First-principles data

chalcopyrite-type zinc silicon phosphide, +1% equibiaxial strain in (100)
functional: DD-r2SCANH
calculated lowest direct bandgap: 2.106 eV
measured: unstrained ZnSiP2 (I-42d): smallest direct gap = 2.96 eV (300 K, electroreflectance)

As1 Ga1 In1 P1 [#156], -1.6% equibiaxial strain in (10-10)
functional: PBEsol
strain energy Es: 5.204 meV/atom
avg. in-plane stress (+ = tension): -2.233 GPa

Ra4 S1 Se5 Sr2 [#12]
functional: HSE06
calculated band gap: 3.03 eV

1T-tin diselenide [#164], +2% uniaxial strain parallel to [0001]
functional: rev-vdW-DF2
V/N: 26.7 Å³/atom
measured: unstrained SnSe2 (P-3m1): volume = 25.64 Å³/atom (diffraction)

C4 Ge1 Hf1 Ti2 [#156]
functional: r2SCAN
calculated lowest direct bandgap: 1.230 eV

Al1 Ga1 N4 Sc2 [#10], uniaxial [100] strain of +2%, laterally clamped
functional: GW (G0W0 from r2SCAN)
calculated lowest direct bandgap: 2.424 eV

As1 Cu1 In2 Te2 [#119]
functional: PBEsol
remark: doubtful
lattice thermal conductivity in the c direction at 300 K: 7.068 W m⁻¹ K⁻¹

Cd1 Hg1 Mg5 S7 [#160]
functional: PBEsol
B0: 58 GPa

Ga1 N4 P1 Zn2 [#82]
functional: r2SCAN
electron effective mass: 0.30 m₀

ZnScS2 [R-3m]
functional: PBEsol
frequency of the lowest Γ-point optical mode (negative values denote imaginary frequencies): 94.24 cm⁻¹
phonon-limited in-plane resistivity ρab at 300 K: 62.81 uOhm cm
c-axis electron-phonon resistivity at 300 K: 50.59 uOhm cm
electron-phonon coupling parameter: 0.501
electron mean free path λ (300 K): 3.426 nm

titanium monoselenide [#194]
functional: PET-OMAD-S (machine-learned potential)
frequency of the lowest Γ-point optical mode (negative values denote imaginary frequencies): 177.0 cm⁻¹

ordered Si₀.₅Ge₀.₅ [#199]
functional: rev-vdW-DF2
near-Fermi-level density of states (DOS, window half-width ≈ 0.4 eV): 0.179 states/eV per atom

MoCdInF6 [P312]
functional: r2SCAN+rVV10
remark: doubtful: it relaxed to a cell whose proportions differ from the given one's by over 8%
electron effective mass: 0.66 m₀

Ag1 Hg1 Li1 Se3 Si1 Te1 [#1]
functional: HISS+SOC
calculated lowest direct bandgap: 1.790 eV

S2 Se3 Sr6 Te1 [#12]
functional: HSE06
remark: without LO-TO splitting
highest optical phonon frequency at Γ: 204 cm⁻¹

Li1 O8 Ta3 [#8]
functional: PBEsol
static relative permittivity: 21.0

Ba1 Cd1 O1 Se1 [#186], +1.5% equibiaxial strain in (0001)
functional: r2SCAN+D4
remark: without LO-TO splitting
highest optical phonon frequency at Γ: 511 cm⁻¹

Li1 Ni1 Zn5 [#123]
functional: HSE06
remark: doubtful: it includes the strain energy of another functional's geometry
formation enthalpy: -0.07 eV per atom

Ba4Au4BiSb3 [P-43m]
functional: SevenNet-0 (machine-learned potential)
frequency of the lowest Γ-point optical mode (negative values denote imaginary frequencies): -35.11 cm⁻¹

Al1 Cu1 Fe1 [#129]
functional: HSE06
formation enthalpy: -0.19 eV per atom

ordered In₀.₂Ga₀.₈P [#160], +1% uniaxial strain parallel to [0001]
functional: PBEsol
remark: doubtful
orientationally averaged electronic relative permittivity εr,∞: 10.96
long-wavelength index of refraction (isotropic average): 3.311

L12 yttrium trialuminide [#221]
functional: LDA
remark: doubtful: it includes the strain energy of another functional's geometry
relative total energy (P63/mmc phase taken as zero): -3.49 meV/atom

Ga2 Ir1 Lu1 Ru1 [#119]
functional: PBEsol+SOC
near-Fermi-level density of states (DOS, window half-width ≈ 0.2 eV): 0.370 states/eV per atom

Cd2HgSeTe2 [Cm]
functional: AM05
remark: doubtful: it includes the strain energy of another functional's geometry
formation enthalpy: -0.37 eV per atom